C10H10Fe [No. 14] (P = 3 GPa) was studied in HSE06+D3, where its V/N equals 7.8 Å³/atom.
Within PBEsol, TiNiAl [No. 194] is found to have a calculated density of 5.491 g cm⁻³, a mean distance to the closest neighbouring atom of 2.497 Å, a length of lattice vector a of 4.246 Å, a lattice parameter c of 5.173 Å and an avg. NN distance at the Ni site (11 neighbors) of 2.651 Å.
When Au5Sn (R32) is measured, a = 5.092, c = 14.333 Å (diffraction) and the density is 16300 kg/m³ (ζ'). Within r2SCAN, zeta′-Au5Sn is found to have a length of lattice vector a of 5.133 Å, a lattice parameter c of 14.53 Å, a calculated density of 16.58 g cm⁻³, a mean distance to the closest neighbouring atom of 2.932 Å, a minimum first-shell distance around Sn of 2.964 Å and a longest Sn–neighbour distance in the first coordination sphere of 2.973 Å.
Within PET-OMat-S (machine-learned potential), TiTaRu2Al4 [No. 99] (remark: without LO-TO splitting) is found to have a highest phonon wavenumber at q = 0 (without LO–TO splitting) of 308 cm⁻¹.
Within PET-OMAD-S (machine-learned potential), IrPtCu2Al2 [No. 42] (remark: without LO-TO splitting) is found to have a highest phonon wavenumber at q = 0 (without LO–TO splitting) of 399 cm⁻¹.
Within PBEsol, Co4InNi [P-6m2] is found to have a calculated density of 9.295 g cm⁻³, a mean distance to the closest neighbouring atom of 2.441 Å, a length of lattice vector a of 2.645 Å, a lattice parameter c of 12.06 Å and an avg. NN distance at the In site (12 neighbors) of 2.696 Å.
Within PET-OMat-S (machine-learned potential), Pd2Pt4Ge3 [No. 38] (+2% strain along [010], no Poisson relaxation) is found to have an E_strain of 4.034 meV per atom and a uniaxial tensile stress (negative in compression) of 3.996 GPa.
Within PBEsol+DMFT, Y2Pd2O5 [No. 84] is found to have a largest local d moment surviving at long times in the paramagnet of 0.000 Bohr magnetons and a maximum instantaneous local moment of a d shell of 0.868 Bohr magnetons.
Within r2SCAN, Cu4Hg2SiGeS4Se4 [No. 1] (ε_biax = -2.4% in the (010) plane, all other strains zero) is found to have an average in-plane stress (tensile positive) of -4.422 GPa.
Within LDA, Nb4Ga3 [P6/mmm] is found to have a V/N of 15.7 Å³/atom.
AlInN2 [No. 156] was studied in LDA, where its elastic tensor component C13 equals 99.02 GPa, its elastic tensor component C33 equals 351.7 GPa, its elastic tensor component C44 equals 65.33 GPa, its Hill-averaged Poisson ratio equals 0.295, its empirical-model Hv equals 12.00 GPa and its longitudinal wave velocity of the polycrystalline aggregate equals 7.008 km s⁻¹.
V2MoWS8 [No. 25] was studied in LDA (remark: doubtful: it includes the strain energy of another functional's geometry), where its ΔE_f equals -1.05 eV per atom.